Simulation summary

As measured, InN (P63mc) at ambient pressure has a volume of 15.39 Å³/atom (diffraction). Within SevenNet-0 (machine-learned potential), B1 InN (pressure: 12 GPa) is found to have a volume of 12.3 Å³ per atom.
When PtAs2 (Pa-3) is measured, the volume is 17.71 Å³/atom (diffraction). Within PBEsol, pyrite-type PtAs2 is found to have a volume of 17.8 Å³ per atom.
As measured, unstrained BN (P63/mmc) has a volume of 9.04 Å³/atom (diffraction). hexagonal BN (under uniaxial strain of +1.6% in the [11-20] direction) was studied in LDA, where its volume equals 8.8 Å³ per atom.
Within PBEsol, TiSi2C3 in P3m1 (under biaxial strain of -4.5% in the (0001) plane) is found to have a volume of 10.4 Å³ per atom.